DFT results

When ZrTiI8 in C2 (-1.5% biaxial strain in the (100) plane) is calculated with r²SCAN+D3(BJ), the lattice constant a is 13.62 Å, the lattice constant b is 8.151 Å, the lattice constant c is 6.916 Å, the density is 4.995 g/cm³, the mean distance to the nearest neighbour is 2.713 Å and the shortest distance from I to its first shell of neighbours is 2.573 Å.
When ordered PbSn2S1.5Se1.5 in P2/m (biaxially strained by -0.8% in the (001) plane) is calculated with MACE-MPA-0 (machine-learned potential), the energy relative to the unstrained cell is 0.584 meV/atom and the mean in-plane stress, positive in tension is -0.427 GPa.
We ran PBE+D3(BJ) on Mo1 S8 Ta1 W2 in P3m1 ([1-100] axis strained uniaxially by -1.5%) and found that its density of states within about 0.4 eV of the Fermi level is 0.173 states/eV per atom, its energy relative to the unstrained cell is 2.934 meV/atom and its uniaxial stress, positive in tension is -3.361 GPa.
We ran DFT (PBEsol) on Co1 Ni1 Si4 in C2/m (remark: doubtful: the average over energy may be far from the value at the Fermi level itself, and can even change the other way) and found that its density of states within about 0.4 eV of the Fermi level is 0.176 states/eV per atom.
We ran DFT-LDA on inverse Heusler Mn2CoGe in F-43m ([001] axis strained uniaxially by +0.5%) and found that its volume is 11.0 Å³ per atom.
When AlInGa2O6 in P-3m1 is calculated with DFT (PBEsol), the computed smallest direct gap is 1.950 eV.
We ran GLLB-SC on Li1 Na1 Se1 in F-43m (biaxially strained by -1.5% in the (001) plane) and found that its mean electron effective mass is 0.31 electron masses.
We ran DFT (PBEsol) on Ge1 Si10 Sn1 in Cm and found that its mean electron effective mass is 0.26 electron masses.
When Co1 Ni4 Si10 in R-3m (biaxially strained by +2.4% in the (0001) plane) is calculated with GFN1-xTB (tight binding), the volume is 15.0 Å³ per atom.
We ran SevenNet-l3i5 (machine-learned potential) on O8 Ti3 W1 in C222 and found that its volume is 12.4 Å³ per atom.
We ran DFT (PBEsol) on B1 Fe1 Ni1 in Fmmm ([001] axis strained uniaxially by -1.5%) and found that its computed band gap is 0.00 eV.
When Ca2 Cr1 O9 P2 in P2_1/m is calculated with PBE+U, the net magnetic moment is 0.14 μB per atom.
We ran DFT (PBE) on ordered LiScSi0.5Ge1.5O6 in P1 and found that its density is 3.664 g/cm³, its mean distance to the nearest neighbour is 1.785 Å, its lattice constant a is 5.568 Å, its lattice constant b is 6.892 Å, its lattice constant c is 6.972 Å and its mean distance from the Sc site to its 6 nearest neighbours is 2.135 Å.
When Pt3 Si8 Ta5 in Pm is calculated with PET-OMAD-S (machine-learned potential), the shear modulus (Hill average) is 57.21 GPa, the Young's modulus (Hill average) is 155.4 GPa, the Poisson's ratio (Hill average) is 0.358, the longitudinal speed of sound in a polycrystal is 4.660 km/s, the transverse speed of sound in a polycrystal is 2.191 km/s and the elastic Debye temperature is 298.2 K.
When FePt2Ni in P4/mmm (+3% biaxial strain in the (110) plane) is calculated with EAM (force field), the volume is 13.1 Å³ per atom.
We ran RPBE on Al3 As1 P1 Sb1 in P3m1 and found that its volume is 25.3 Å³ per atom.
We ran MACE-MPA-0 (machine-learned potential) on Al2 Au1 Co1 Tl2 in R-3m and found that its formation energy is -0.03 eV per atom.
We ran DFT-LDA on ZrTi2O6 in C2 (-1.5% biaxial strain in the (100) plane) and found that its computed smallest direct gap is 3.768 eV.
We ran DFT (PBE) on bismuth scandate in R3m and found that its formation energy is -2.32 eV per atom.
When ordered Sc0.5Al0.5N in P4/mmm (biaxially strained by +3% in the (100) plane) is calculated with PW91, the mean electron effective mass is 0.24 electron masses.
We ran r2SCAN meta-GGA on Ta3Nb5N8 in P3m1 (+1% uniaxial strain along [0001]) and found that its volume is 10.9 Å³ per atom.
We ran r2SCAN meta-GGA on a sheet of Bi2S3 and found that its ionization potential is 6.68 eV.
When Al1 B1 Ga1 N3 in P3m1 is calculated with DFT (PBEsol), the computed smallest direct gap is 3.284 eV.
We ran DFT-LDA on As1 Br1 Zn2 in R3m and found that its formation energy is -0.39 eV per atom.
When Al2 Ga1 N3 in Cm (Cm site ordering, fraction of unlike pairs = 39%) is calculated with DFT (PBEsol), the computed band gap is 3.05 eV. Measurements on Al2 Ga1 N3 (alloy, P63mc) find a band gap of 4.87 eV (film, optical transmittance and reflectance).
We ran r2SCAN meta-GGA on Cu3 P1 Te4 in I-42m and found that its formation energy is -0.04 eV per atom.
When Ge1 Se2 Zn1 in R-3m is calculated with PET-MAD-S 1.6 (machine-learned potential), the lowest optical phonon at the zone centre (negative if imaginary) is -78.06 cm⁻¹.
When Ca1 Ga2 in R-3m (lattice fixed to that of CaSi2) is calculated with r2SCAN meta-GGA, the density of states within about 0.2 eV of the Fermi level is 0.721 states/eV per atom and the mean Fermi velocity is 5.747 10⁵ m/s.
When cryolite-type Na3ScCl6 (biaxially strained by -2.4% in the (001) plane) is calculated with DFT (PBE) (remark: without LO-TO splitting), the highest zone-center phonon frequency is 317 cm⁻¹.
We ran vdW-DF on Ba2CaWO6 in I4/m (-4.5% biaxial strain in the (110) plane, other dimensions held) and found that its energy relative to the unstrained cell is 61.49 meV/atom and its mean in-plane stress, positive in tension is -15.77 GPa.
We ran DFT-LDA on ordered Hf0.5Zr0.5O2 in Pmmn (remark: doubtful) and found that its hole mass (harmonic mean over directions) is 1.152 m_e.
We ran DFT (PBE) on copper indium sulfide in R-3m and found that its formation energy is -0.35 eV per atom. In the lab, CuInS2 (I-42d) shows a formation enthalpy of -221.7 kJ/mol.